{"compound": "cubic YAg₂In", "space_group": "Fm3̄m", "method": "linear response in PBEsol", "electron-phonon coupling λ": 0.40}
{"compound": "orthorhombic Ge₅Te₃Br₄", "space_group": "Imm2", "method": "optB86b-vdW", "formation energy [eV/atom]": -0.29}
{"compound": "2H-LiNbSe₂", "method": "r2SCAN+rVV10, at 0 K, by one route", "spontaneous polarisation [μC/cm²]": 0.0}
{"compound": "MgAl3Te4I", "space_group": "P3m1", "method": "r2SCAN+rVV10", "volume [Å³/atom]": 31.6}
{"compound": "monoclinic SrMgTaN₃", "space_group": "Cc", "method": "DD-r2SCANH with spin-orbit coupling", "calculated band gap [eV]": 4.61}
{"compound": "orthorhombic Ga₂IBr", "space_group": "Amm2", "method": "r2SCAN+D4", "distance from the holes' edge to the other spin's [eV]": 0.00}
{"compound": "orthorhombic Cs₂Hg₃Se₄", "space_group": "Ibam", "method": "an optimally tuned hybrid with spin-orbit coupling", "calculated band gap [eV]": 2.65, "measured": "band gap = 2.6 eV"}
{"compound": "ThRu", "space_group": "Cmcm", "method": "r2SCAN, for the best-conducting or the mean polarisation", "energy of the lowest plasmon for the best-conducting or the mean polarisation [eV]": 13.24}
{"compound": "orthorhombic Ti₃CO", "space_group": "Imm2", "method": "DFT-r2SCAN", "formation energy [eV/atom]": -1.60}
{"compound": "monoclinic CsTlSeS₂", "space_group": "Cc", "method": "a fit to the RPA's screening (on r2SCAN's bands)", "inverse range of the screening [Å⁻¹]": 1.19}
{"compound": "tetragonal PaIr₂BeSi", "space_group": "I4mm", "method": "DFT-r2SCAN", "net magnetic moment [μB/atom]": 0.11}
{"compound": "hexagonal Sr₂UN₃Br", "space_group": "P6̄m2", "method": "DFT-r2SCAN", "density [g/cm³]": 6.05, "energy above competing phases [meV/atom]": -77, "cohesive energy [eV/atom]": 5.20}
{"compound": "LaY", "space_group": "Fd-3m", "method": "DFT-r2SCAN", "density [g/cm³]": 5.42, "cohesive energy [eV/atom]": 3.99, "states at Fermi level [per eV per atom]": 1.70}
{"compound": "orthorhombic Ni₃Sb", "method": "DFT-r2SCAN", "net magnetic moment [μB/atom]": 0.00}
{"compound": "orthorhombic K₂CuTaSe₄", "space_group": "Fddd", "method": "r2SCAN+rVV10", "volume [Å³/atom]": 28.5, "measured": "volume = 28.92 Å³/atom (293 K, diffraction)"}
{"compound": "orthorhombic InTeI", "space_group": "Pca2₁", "method": "derived from a calculation of effective masses (r2SCAN on HSE06+D3's structure, without spin-orbit coupling)", "mean electron mass within the layers in r2SCAN [mₑ]": 0.65}